Simulation summary

| Compound | Space group | Case | Method | Result | measured |
|---|---|---|---|---|---|
| Cd6Te5Se | P31m | +0.8% biaxial strain in the (0001) plane | DFT-PBE | mean electron effective mass 0.05 electron masses | - |
| 6H-silicon carbide | - | +1.5% isotropic strain within the (0001) plane | Tersoff (force field) | volume 10 Å³ per atom | unstrained SiC (6-layer polytype, P63mc): volume 10.36 Å³/atom (diffraction) |
| wurtzite InSb | P63mc | - | AM05 | volume 35 Å³ per atom | InSb (F-43m): volume 33.85 Å³/atom (diffraction) |
| TiNbAl4 | F222 | - | DFT-PBE | volume 17 Å³ per atom | - |